Q: What does PBEsol+U+D3(BJ)-ATM give for LuScCu2O2Te2 (P4mm, no. 99)?
A: The volume is 16.4 Å^3/atom.

Q: What does HISS give for TaW3Mo4 (Pmmm, no. 47) (+0.75% biaxial strain in the (100) plane)?
A: The volume is 15.9 Å^3/atom.

Q: What does mBEEF give for Sr2RuH6 (Fm-3m, no. 225)?
A: The volume is 12.5 Å^3/atom.
In the lab, it shows a volume of 12.19 Å³/atom (diffraction).

Task: estimate the WC result for Cs2Na2SeTe (P4mm).
Answer: volume 35.9 Å^3/atom

Q: What does GFN1-xTB (tight binding) give for PtPb3SeTe3 (R3m, no. 160) (remark: doubtful: it relaxed to a cell whose proportions differ from the given one's by over 8%)?
A: The volume is 26.3 Å^3/atom.

Task: estimate the r2SCAN+rVV10 result for InAlO3 (R3m, no. 160) (+1% uniaxial strain along [11-20]).
Answer: volume 10.9 Å^3/atom

Task: estimate the OFR2 result for V2FeW (P4/mmm, no. 123).
Answer: volume 12.9 Å^3/atom

Q: What does PET-OMAD-S (machine-learned potential) give for Ti3Mo3C4N2 (P4mm, no. 99)?
A: The volume is 9.9 Å^3/atom.

Q: What does LDA give for Ru3Ga (Fm-3m, no. 225)?
A: The volume is 13.4 Å^3/atom.

Task: estimate the SCAN+rVV10 result for AgHgInS3 (Cm).
Answer: volume 24.6 Å^3/atom

Q: What does PBEsol give for Cu2ZnSnSe4 (Pmn21, no. 31)?
A: The volume is 22.6 Å^3/atom.
In the lab, Cu2ZnSnSe4 (I-42m) shows a volume of 22.93 Å³/atom (diffraction).

Task: estimate the r2SCAN+rVV10 result for HfV2Mn (Immm, no. 71).
Answer: volume 14.3 Å^3/atom

Q: What does rev-vdW-DF2 give for GaBP2 (R3m, no. 160) (+3% uniaxial strain along [1-100])?
A: The volume is 16.3 Å^3/atom.

Q: What does HISS+SOC give for In3AlAs2P2 (Cmm2, no. 35)?
A: The volume is 25.1 Å^3/atom.

Q: What does r2SCAN give for Hf4N (Cmmm, no. 65)?
A: The volume is 18.5 Å^3/atom.

Q: What does r2SCAN+D3(BJ)-ATM give for Sc3GaO (Pmmm, no. 47)?
A: The volume is 16.6 Å^3/atom.

Task: estimate the PET-MAD-S 1.6 (machine-learned potential) result for Al4P2AsSb (Pmm2, no. 25).
Answer: volume 23.2 Å^3/atom

Task: estimate the SG4 result for KSeBiS (Cm, no. 8).
Answer: volume 31.1 Å^3/atom

Task: estimate the LDA result for Si2GeSn (P-4m2, no. 115).
Answer: volume 23.4 Å^3/atom

Task: estimate the HSE06+D3(BJ) result for AuO2F6 (P-1, no. 2).
Answer: volume 13.9 Å^3/atom
Experimentally, AuO2F6 (P-1) has a volume of 13.27 Å³/atom (diffraction).

Q: What does HSE06 give for NaLiBe2Sb2 (P-3m1, no. 164) (+2.4% uniaxial strain along [11-20])?
A: The volume is 20.1 Å^3/atom.

Task: estimate the PET-OMat-S (machine-learned potential) result for MoNi2Zn (P4/mmm, no. 123).
Answer: volume 12.6 Å^3/atom

Q: What does r2SCAN+D3(BJ) give for TeSe3O8 (Ama2, no. 40) (-3% uniaxial strain along [010])?
A: The volume is 14.8 Å^3/atom.

Q: What does LDA give for bcc V?
A: The volume is 12.6 Å^3/atom.
As measured, V (Im-3m) has a volume of 13.89 Å³/atom (diffraction).

Task: estimate the HSE06 result for Al4GaN5 (Immm, no. 71).
Answer: volume 8.4 Å^3/atom

Q: What does r2SCAN+SOC give for Pt4AlGa3Ge4 (P-43m, no. 215)?
A: The volume is 17.6 Å^3/atom.

Task: estimate the SevenNet-l3i5 (machine-learned potential) result for Y3LuO (Pm-3m, no. 221).
Answer: volume 23.4 Å^3/atom

Q: What does PET-OMAD-S (machine-learned potential) give for CaCu4P2 (R-3m, no. 166) (+0.5% biaxial strain in the (0001) plane)?
A: The volume is 14.4 Å^3/atom.

Q: What does LDA give for Hf2Pt3 (I4/mmm)?
A: The volume is 16.9 Å^3/atom.

Q: What does r2SCAN give for PbRuTeO6 (P312, no. 149)?
A: The volume is 14.3 Å^3/atom.

Task: estimate the rev-vdW-DF2 result for CaIr2Al3 (P4/mmm, no. 123).
Answer: volume 16.6 Å^3/atom

Task: estimate the PET-OMat-S (machine-learned potential) result for Mg4TaNbN6 (C2).
Answer: volume 12.6 Å^3/atom